{"formula": "ScLuMg6", "sg": "P-6m2", "xc": "PBE", "remark": "doubtful", "lowest zone-center optical phonon frequency (negative if imaginary) [cm-1]": -298.1}
{"formula": "In3BN4", "sg": "P3m1", "xc": "SevenNet-0 (machine-learned potential)", "lowest zone-center optical phonon frequency (negative if imaginary) [cm-1]": -177.3}
{"formula": "ordered ZnSe0.5Te0.5", "sg": "P3m1", "case": "[11-20], [1-100] shear strain component = +3%", "xc": "PET-OMAD-S (machine-learned potential)", "lowest zone-center optical phonon frequency (negative if imaginary) [cm-1]": 43.99}
{"formula": "NbSe2", "case": "sheet, +1.5% biaxial strain in its plane", "xc": "LDA", "lowest zone-center optical phonon frequency (negative if imaginary) [cm-1]": 129.0}
{"formula": "W2NbC3", "sg": "P63/mmc", "xc": "PET-OMat-S (machine-learned potential)", "lowest zone-center optical phonon frequency (negative if imaginary) [cm-1]": 75.03}
{"formula": "NbBiTe5", "sg": "Pm", "xc": "PET-OMat-S (machine-learned potential)", "lowest zone-center optical phonon frequency (negative if imaginary) [cm-1]": -84.35}
{"formula": "β-Si3N4", "sg": "P63/m", "case": "+1.6% biaxial strain in the (11-20) plane", "lab value": "unstrained Si3N4 (P63/m): electronic permittivity 4", "xc": "r2SCAN+D4", "lowest zone-center optical phonon frequency (negative if imaginary) [cm-1]": 180.9, "relative permittivity ε_r (electronic contribution, averaged over directions)": 4.030}
{"formula": "CsLiCrO4 (cesium lithium chromate)", "sg": "F-43m", "case": "(111) plane strained biaxially by -3%", "xc": "PET-MAD-S 1.6 (machine-learned potential)", "lowest zone-center optical phonon frequency (negative if imaginary) [cm-1]": -82.92}
{"formula": "NiCoScY", "sg": "Pmc21", "xc": "SevenNet-0 (machine-learned potential)", "remark": "doubtful: it relaxed to a cell whose proportions differ from the given one's by over 8%", "lowest zone-center optical phonon frequency (negative if imaginary) [cm-1]": 67.01}
{"formula": "Hf2Pb2P3Cl3", "sg": "P-6m2", "xc": "PBE", "lowest zone-center optical phonon frequency (negative if imaginary) [cm-1]": -52.28}
{"formula": "CdPb3SeTe3", "sg": "Pmmm", "case": "uniaxially strained by -3.6% along [010], zero transverse strain", "xc": "PET-OMat-S (machine-learned potential)", "lowest zone-center optical phonon frequency (negative if imaginary) [cm-1]": 11.86}
{"formula": "CoPt2CrO4", "sg": "C2/m", "xc": "SevenNet-0 (machine-learned potential)", "remark": "doubtful: it relaxed to a cell whose proportions differ from the given one's by over 8%", "lowest zone-center optical phonon frequency (negative if imaginary) [cm-1]": 83.68}